DFT results

When ZrN (P63/mmc) (-0.8% biaxial strain in the (0001) plane) is calculated with DFT (PBEsol), the density of states within about 0.2 eV of the Fermi level is 0.271 states/eV per atom, the energy relative to the unstrained cell is 3.048 meV/atom and the mean in-plane stress, positive in tension is -4.819 GPa.
We ran DFT (PBEsol) on Sn3Ge (C2/c) (-1.2% biaxial strain in the (001) plane) and found that its lattice constant a is 6.162 Å, its lattice constant b is 15.82 Å, its lattice constant c is 4.287 Å, its density is 7.272 g/cm³, its mean distance to the nearest neighbour is 2.853 Å and its shortest distance from Ge to its first shell of neighbours is 2.685 Å.
We ran DFT (PBEsol) on OsTeSe (Pmn21) (remark: doubtful) and found that its hole mass (harmonic mean over directions) is 0.650 m_e.
When a two-dimensional crystal of CrOI is calculated with PBE+U (remark: not the ground state), the ionization energy is 4.9 eV.
We ran DFT (PBEsol) on WNb3 (P4/mmm) (ε_biax = +1.6% in the (100) plane, all other strains zero) and found that its density of states within about 0.2 eV of the Fermi level is 1.128 states/eV per atom, its energy relative to the unstrained cell is 11.76 meV/atom and its mean in-plane stress, positive in tension is 6.645 GPa.
When a two-dimensional crystal of PtSSe (cell parameters taken from SnSSe) is calculated with HSE06@PBE, the computed smallest direct gap is 1.998 eV.
We ran HSE06@PBE on a two-dimensional crystal of plumbous oxide (strained +1% along both in-plane axes) and found that its ionization energy is 5.4 eV.
When BaSrHf2O6 (R3m) is calculated with rSCAN (remark: doubtful), the formation energy is -3.7 eV/atom.
We ran DFT (r2SCAN) on HfW2TiO8 (P2/m) (+2.4% biaxial strain parallel to (001)) and found that its longest distance from W to its first shell of neighbours is 2.056 Å and its strain normal to the (001) plane is -3.255 %.
When BaHfTi2O7 (Imma) is calculated with B3LYP, the computed band gap is 4.4 eV.
We ran TPSS on Sc3In2N5 (I4/mmm) and found that its computed smallest direct gap is 0.609 eV.
We ran PET-OMat-S (machine-learned potential) on CrNbCSi (R3m) and found that its lowest optical phonon at the zone centre (negative if imaginary) is 119.6 cm⁻¹.
We ran DFT (PBE) on Hg3SeTe2 (P3m1) (cell parameters taken from Cd3SeTe2) (remark: doubtful) and found that its shear modulus (Hill average) is 11.61 GPa, its Young's modulus (Hill average) is 31.81 GPa, its elastic constant C11 is 59.40 GPa, its elastic constant C12 is 34.31 GPa, its elastic constant C13 is 27.85 GPa and its elastic constant C33 is 67.09 GPa.
We ran vdW-DF2 on InYAl2N4 (Cm) and found that its mean electron effective mass is 0.21 m_e.
We ran PET-OMat-S (machine-learned potential) on TiVP4O14 (P1) (-1% biaxial strain parallel to (001)) and found that its volume is 13 Å³/atom.
When AuAg2In (P3m1) (-2.4% biaxial strain parallel to (11-20)) is calculated with PET-OMat-S (machine-learned potential), the volume is 20 Å³/atom.
When Ni3Cu3Sn2 (Pm) is calculated with WC (remark: doubtful: it includes the strain energy of another functional's geometry), the formation energy is -0.1 eV/atom.
When a sheet of CoTiO2Br2 (-2% uniaxial strain in its plane, at right angles to a shortest lattice vector) is calculated with DFT (LDA), the largest spin moment on one atom is 2.384 μB.
When Ru (Fm-3m) is calculated with DFT (PBE), the bulk modulus is 307 GPa. In experiments on Ru (P63/mmc), the bulk modulus is 320.8 GPa (300 K).
When PtNi5 (P-3m1) is calculated with MACE-MPA-0 (machine-learned potential), the formation energy is 0.0 eV/atom.
We ran MACE-MPA-0 (machine-learned potential) on L11 NiCu (at 4.5 GPa) (remark: without LO-TO splitting) and found that its highest zone-center phonon frequency is 275 cm-1.
When ScInSi2O7 (C2) is calculated with hybrid DFT (HSE06), the computed band gap is 5.5 eV.
We ran MACE-MPA-0 (machine-learned potential) on FeCo2Ni (Pmm2) and found that its volume is 11 Å³/atom.
When RuCo3Si4 (R3) is calculated with SevenNet-l3i5 (machine-learned potential), the formation energy is -0.6 eV/atom.
We ran MACE-MPA-0 (machine-learned potential) on B20 CoSi (P213) (+3.6% biaxial strain in the (001) plane, other dimensions held) and found that its lowest optical phonon at the zone centre (negative if imaginary) is 122.1 cm⁻¹.
When Mo6IrAu (Pm-3) (ε_biax = +3% in the (110) plane, all other strains zero) is calculated with DFT (r2SCAN), the density of states within about 0.2 eV of the Fermi level is 1.076 states/eV per atom.
We ran RPBE on hafnium(III) nitride (P63/mmc) (input structure in space group P63/mmc) and found that its computed band gap is 0.0 eV. Measurements on HfN (Fm-3m) find a band gap of 0 eV (a metal, no gap).
We ran DFT (PBE) on L12 TaIr3 (Pm-3m) and found that its computed band gap is 0.0 eV.
When half-Heusler TbNiSb (F-43m) is calculated with DFT (PBEsol), the formation energy is -0.9 eV/atom.
We ran rVV10 on ZB indium monophosphide and found that its volume is 27 Å³/atom. In the lab, InP (F-43m) shows a volume of 25.03 Å³/atom (diffraction).
We ran SCAN on Al2CS (P3m1) (remark: doubtful: it includes the strain energy of another functional's geometry) and found that its formation energy is -0.6 eV/atom.
We ran PET-OMat-S (machine-learned potential) on Sr2HgP2 (Ibam) (remark: without LO-TO splitting) and found that its highest zone-center phonon frequency is 255 cm-1.